{"compound": "LaZnGa3", "space_group": "I4mm", "method": "PET-OMAD-S (machine-learned potential)", "formation enthalpy [eV atom⁻¹]": -0.5}
{"compound": "CuInS2", "space_group": "R3m", "method": "PET-OMat-S (machine-learned potential)", "formation enthalpy [eV atom⁻¹]": -0.4, "experiment": "CuInS2 (I-42d): formation enthalpy = -221.7 kJ/mol"}
{"compound": "Cd3SnTe4", "space_group": "I-42m, no. 121", "method": "rVV10", "remark": "doubtful: it includes the strain energy of another functional's geometry", "formation enthalpy [eV atom⁻¹]": -0.3}
{"compound": "MgCu2GeSe3Te", "space_group": "Cm", "method": "SevenNet-l3i5 (machine-learned potential)", "formation enthalpy [eV atom⁻¹]": -0.4}
{"compound": "MoRu3", "space_group": "Pmm2", "method": "DFT (LDA)", "remark": "doubtful: it includes the strain energy of another functional's geometry", "formation enthalpy [eV atom⁻¹]": 0.0}
{"compound": "ordered Hf1.5Ti1.5MoGa2", "space_group": "C2/m, no. 12", "method": "vdW-DF2", "remark": "doubtful: it includes the strain energy of another functional's geometry", "formation enthalpy [eV atom⁻¹]": -0.2}
{"compound": "Ti6PdSb2", "space_group": "P-62m", "method": "PET-OMAD-S (machine-learned potential)", "formation enthalpy [eV atom⁻¹]": -0.5}
{"compound": "TiNbMoSi", "space_group": "P4mm, no. 99", "method": "PET-OMat-S (machine-learned potential)", "formation enthalpy [eV atom⁻¹]": -0.4}
{"compound": "ordered GeS0.2Se0.6Te0.2", "space_group": "R3m, no. 160", "method": "TM", "remark": "doubtful: it includes the strain energy of another functional's geometry", "formation enthalpy [eV atom⁻¹]": -0.2}
{"compound": "CuInSiO4", "space_group": "Imma, no. 74", "method": "LAK", "remark": "doubtful: it includes the strain energy of another functional's geometry", "formation enthalpy [eV atom⁻¹]": -2.0}
{"compound": "TlPbTeI", "space_group": "R3m, no. 160", "method": "DFT-PBEsol", "formation enthalpy [eV atom⁻¹]": -0.5}
{"compound": "Ag2Sb2SeS5", "space_group": "Cm", "method": "BLYP", "remark": "doubtful: it includes the strain energy of another functional's geometry", "formation enthalpy [eV atom⁻¹]": 0.0}
{"compound": "MgTiPd2", "space_group": "Fm-3m, no. 225", "method": "DFT-PBEsol", "formation enthalpy [eV atom⁻¹]": -0.6}
{"compound": "Mn3Ni", "space_group": "Pm-3m, no. 221", "method": "RPA@r2SCAN", "remark": "doubtful", "formation enthalpy [eV atom⁻¹]": 0.0}
{"compound": "GaAl2N2Sb", "space_group": "Cm, no. 8", "method": "DFT-PBEsol", "formation enthalpy [eV atom⁻¹]": -0.5}
{"compound": "ordered CaSe0.5Te0.5", "space_group": "R-3m, no. 166", "method": "DFT-r2SCAN", "formation enthalpy [eV atom⁻¹]": -2.1}